t-LaNbO4 (001) surface, 8.6 Å film
functional: PBEsol
theoretical band-gap energy: 3.92 eV
experimental value: bulk LaNbO4 (monoclinic fergusonite, C2/c): band gap = 4.35 eV (powder, UV-vis diffuse reflectance)

Al1 In2 N6 Sc3 (C2/m)
functional: MACE-MPA-0 (machine-learned potential)
enthalpy of formation: -1.04 eV per atom

Br5 Ca2 Cl1 Cs2 (I4/mmm)
functional: PET-OMat-S+D3(BJ) (machine-learned potential)
volume: 35.9 Å^3/atom

spinel Y2MgS4 (Fd-3m)
functional: PBEsol
crystal density: 3.257 g/cc
average distance from each atom to its closest neighbor: 2.547 Å
a: 11.05 Å
mean nearest-neighbour (NN) distance of magnesium for a coordination number of 4: 2.482 Å
experimental value: Y2MgS4 (α, Yb3S4 type, Pnma): density = 3.62 g/cm³ (low-temperature modification, direct density measurement)

O2 Sr1 Zr1 (11-20) surface (R3m), 7.3 Å film
functional: PBEsol
CBM depth below vacuum: 2.51 eV

Al2 Cu1 Ir1 (Pmmm), neutral iridium vacancy defect, under -3% of biaxial strain in the (100) plane, 32-atom cell, from the pure elements
functional: PET-OMAD-S (machine-learned potential)
E_form: 1.31 eV

rhombohedral Bi (R-3m), (0001) surface, 15.5 Å film
functional: WC
remark: doubtful
density of electronic states g(E) within roughly 0.2 eV on either side of the Fermi level: 0.133 states/eV per atom

Hf1 O8 Si2 Zr1 (I-4m2), neutral oxygen vacancy defect (site 1 of 2), 36-atom cell, from the pure elements
functional: r2SCAN+rVV10
remark: doubtful: it includes the strain energy of another functional's geometry
E_form: 6.44 eV

C1 Ca1 F1 K1 O3 (11-20) surface (P-6m2), 7.7 Å film
functional: r2SCAN+D3(BJ)-ATM
theoretical direct gap Eg,dir: 4.589 eV

Br1 In2 P1 (Pmn2_1)
functional: PBEsol+D3
remark: doubtful: the gap is so narrow that the bands may be inverted
electron effective mass m*: 0.29 m0

TaNb6C7 (R-3m), Bi substituting for Nb (site 1 of 3), 16.7% Bi
functional: PBE
a: 3.209 Å
unit cell dimension c: 56.59 Å
doped-site bond distance d_avg, averaged over the 6 nearest neighbours: 2.559 Å
relative change in mean atomic volume: 6.611 %

Nb1 S4 Sn1 (P2/m), neutral tin self-interstitial, 24-atom cell, from the pure elements
functional: r2SCAN+D3(BJ)-ATM
E_form: 0.02 eV

willemite-II Si3N4 (I-43d), antimony atom occupying a silicon lattice site, 16.7% Sb
functional: HSE06
theoretical largest gap near EF: 2.551 eV
theoretical occupied-unoccupied gap: 0.000 eV
experimental value: undoped Si3N4 (amorphous): band gap = 5.0 eV (stoichiometric)

C1 N1 Nb1 W1 (Pmm2), hafnium atom occupying a tungsten lattice site, under -4.5% of biaxial strain in the (010) plane (on the ordered crystal's own axes), 1 in 8
functional: PBEsol
density of electronic states g(E) within roughly 0.4 eV on either side of the Fermi level: 0.201 states/eV per atom

Cs1 I1, (001)-oriented film, about 12 Å thick, with Rb for the outermost Cs
functional: PBE+D3
theoretical band-gap energy: 3.66 eV

ordered Ge0.75Si0.25 (R-3m), neutral germanium-on-silicon antisite, 72-atom cell, Si-rich
functional: SevenNet-0 (machine-learned potential)
E_form: -0.01 eV